Task: estimate the MS-PBEl result for AgAl₅ (space group P3̄m1).
Answer: volume 16.5 Å³ per atom

Q: What does AM05 give for C14 TaCo₂ (space group P6₃/mmc) (+1% (0001) biaxial strain)?
A: The volume is 12.3 Å³ per atom.
When unstrained TaCo2 (Fd-3m) is measured, the volume is 12.59 Å³/atom (diffraction).

Task: estimate the rev-vdW-DF2 result for MoCoIrGe (space group F4̄3m).
Answer: volume 13.5 Å³ per atom

Q: What does HSE06 give for tetragonal YSi₂ (-0.5% (110) biaxial strain)?
A: The volume is 19.0 Å³ per atom.
In experiments on unstrained YSi2 (P6/mmm), the volume is 17.71 Å³/atom (diffraction).

Task: estimate the MACE-MPA-0 (machine-learned potential) result for MoRu₃ (space group Pmm2).
Answer: volume 14.4 Å³ per atom

Task: estimate the WC result for Pt2CuZn (space group I4/mmm).
Answer: volume 13.6 Å³ per atom

Task: estimate the r2SCAN result for Sr3WS6 (space group C2/m).
Answer: volume 25.7 Å³ per atom

Task: estimate the HSE06+D3(BJ) result for NbMoWReSe₈ (space group Pmm2).
Answer: volume 18.7 Å³ per atom

Q: What does rVV10 give for CS₂ (space group Cmce)?
A: The volume is 24.6 Å³ per atom.

Q: What does HSE06 give for AuCuZn₂ (space group Pmmn)?
A: The volume is 14.6 Å³ per atom.
In the lab, AuCuZn2 (Fm-3m) shows a volume of 14.38 Å³/atom (diffraction).

Task: estimate the PET-OMat-S (machine-learned potential) result for IrPd2 (space group Pnma).
Answer: volume 15.0 Å³ per atom

Q: What does r2SCAN give for NpGa₂ (space group Fd3̄m)?
A: The volume is 20.0 Å³ per atom.

Task: estimate the PBEsol result for Co₉ZnGa₂ (space group P4/mmm) (-3% (001) biaxial strain).
Answer: volume 10.9 Å³ per atom

Task: estimate the PET-OMat-S (machine-learned potential) result for CrNiCo₄Al₂ (space group R3̄m).
Answer: volume 11.4 Å³ per atom

Task: estimate the PBEsol result for ZnGa2SnN4 (space group Pm).
Answer: volume 12.4 Å³ per atom

Task: estimate the PBEsol result for Hg₂ZnSb₂ (space group P3m1) (+0.5% (0001) biaxial strain).
Answer: volume 25.2 Å³ per atom

Task: estimate the PBEsol result for La4CoAg2 (space group C2/m) (at 6 GPa).
Answer: volume 23.1 Å³ per atom

Task: estimate the PBEsol result for Sr₂Ta₂O₇ (space group Cmc2₁) (uniaxial strain ε = +1.5% along [010]).
Answer: volume 14.1 Å³ per atom
As measured, unstrained Sr2Ta2O7 (Cmc21) has a volume of 13.84 Å³/atom (diffraction).

Task: estimate the PBEsol result for VMn₂GaO₆ (space group R3) (-1.6% (0001) biaxial strain).
Answer: volume 9.8 Å³ per atom

Q: What does HSE06 give for Ta₃CrAl₂C₂ (space group P3m1)?
A: The volume is 13.4 Å³ per atom.

Q: What does PBEsol give for ordered BeMg₂.₅Zn₀.₅S₄ (space group C2)?
A: The volume is 19.7 Å³ per atom.

Task: estimate the HSE06 result for IrIn₂ (space group Fddd) (uniaxial strain ε = -2.25% along [100]).
Answer: volume 19.8 Å³ per atom

Task: estimate the MACE-MPA-0 (machine-learned potential) result for NaCl-type GaTe.
Answer: volume 25.9 Å³ per atom
Measurements on GaTe (C2/m) find a volume of 29.94 Å³/atom (diffraction).

Q: What does PBEsol give for La₂NiGaO₆ (space group C2/m) (opposite spins on successive (010) layers)?
A: The volume is 11.5 Å³ per atom.